Computed values

B2Bi2O7Zn (Pba2, no. 32)
functional: PBE+D3
bulk modulus: 101 GPa

D88 Si3Zr5
functional: revPBE+D3
energy of formation: -0.94 eV per atom
expt.: formation enthalpy -614.2 kJ/mol (hexagonal)

CHf2Sn MAX phase
functional: optB88-vdW
bulk modulus: 143 GPa
expt.: bulk modulus 169 GPa (211 MAX phase, hexagonal, powder, 300 K, high-pressure energy-dispersive XRD in DAC)

CaC2-type BaO2
functional: HSEsol
volume: 15.9 Å³ per atom
expt.: volume 16.52 Å³/atom (diffraction)

Ba2Cu4O8Y (Y124)
functional: GGA-PBE
isotropic shear modulus: 38.1 GPa
isotropic Young's modulus: 102 GPa
isotropic Poisson's ratio: 0.334
elastic constant C11: 243 GPa
elastic constant C12: 72.3 GPa
elastic constant C13: 102 GPa

Ge3NaP3 (Pmc21, no. 26), single point on the r2SCAN geometry
functional: G0W0@r²SCAN
calculated least direct gap: 2.28 eV

cubic pyrochlore Cd2O7Re2
functional: r²SCAN+rVV10
remark: in its own antiferromagnetic order
net moment: 0.00 μB per atom

In2S5Zn2 (R3m, no. 160)
functional: optB88-vdW
volume: 22.6 Å³ per atom
expt.: volume 22.00 Å³/atom (diffraction)